Calculations on CuGaSn [Fmmm, no. 69] with BEEF-vdW yield a volume of 19.4 Å3/atom.
With HSE06, we obtain for Hf5Au [P4/mmm] a volume of 21.8 Å3/atom.
Calculations on Mg2La2Cu2Si3Ge [C2] with HISS yield a volume of 19.3 Å3/atom.
Calculations on Ga7N3Sb4 [R3, no. 146] with PET-OMat-S (machine-learned potential) yield a volume of 20.2 Å3/atom.
With HSE06, we obtain for hexagonal CdTe (under uniaxial strain of -1% in the [0001] direction) a volume of 35.2 Å3/atom. Experiment gives unstrained CdTe (F-43m) a volume of 34.01 Å³/atom (diffraction).
With r²SCAN, we obtain for TiAg3 [P63/mmc, no. 194] (ε_biax = +2% in the (0001) plane) (remark: doubtful) a volume of 17.7 Å3/atom.
With LDA, we obtain for CaSiN2 [I-42d] a volume of 11.6 Å3/atom. When CaSiN2 (Pbca) is measured, the volume is 12.11 Å³/atom (150 K, diffraction).
With MACE-MPA-0 (machine-learned potential), we obtain for Ag2ZnPbTe4 [I-42m, no. 121] (under 2 GPa pressure) a volume of 32.3 Å3/atom.
Calculations on GaB2P3 [P3m1, no. 156] (under 16 GPa pressure) with r²SCAN yield a volume of 12.9 Å3/atom.
Calculations on ordered In0.4Sc0.4Al0.2N [R3m, no. 160] with HSE06 yield a volume of 11.2 Å3/atom.
With LDA, we obtain for Ti2AlC [R-3m] a volume of 13.4 Å3/atom.
With r²SCAN, we obtain for ScTiAl4 [F-43m, no. 216] a volume of 16.9 Å3/atom.
Calculations on ordered In0.5Ga0.5As0.5P0.5 [P-4m2, no. 115] (under uniaxial strain of -0.75% in the [001] direction) with r²SCAN+D3(BJ)-ATM yield a volume of 23.9 Å3/atom.
Calculations on Y3Ru2In [P4/mmm] (+1% biaxial strain in the (110) plane) with BEEF-vdW yield a volume of 22.6 Å3/atom.
Calculations on Ta3Rh5 [Cmmm, no. 65] (ε_biax = -0.8% in the (001) plane) with HSE06 yield a volume of 15.0 Å3/atom.
Calculations on Zr2ZnN [P63/mmc, no. 194] with AM05 yield a volume of 15.9 Å3/atom.
With PBEsol, we obtain for KNa3SiCN4 [Cm, no. 8] a volume of 15.6 Å3/atom.
Calculations on ordered PbHg0.5Zn0.5Te2 [Pmm2, no. 25] with B1WC yield a volume of 37.8 Å3/atom.
Calculations on Na2TlInBr4 [P2/m, no. 10] (under uniaxial strain of +1.5% in the [100] direction) with N12 yield a volume of 31.5 Å3/atom.
With PBEsol, we obtain for Ba5Sb2OTe [P4/mmm, no. 123] a volume of 37.1 Å3/atom.
Calculations on YOBr [R-3m, no. 166] with MACE-MPA-0+D3(BJ) (machine-learned potential) yield a volume of 20.7 Å3/atom.
With PBEsol, we obtain for BaSrGeSe4 [Pm] a volume of 28.9 Å3/atom.
Calculations on Cs2AlCl5 [I4mm] with PET-OMAD-S (machine-learned potential) yield a volume of 33.1 Å3/atom.
With vdW-DF, we obtain for SrAuSi3 [Fmm2, no. 42] a volume of 21.0 Å3/atom.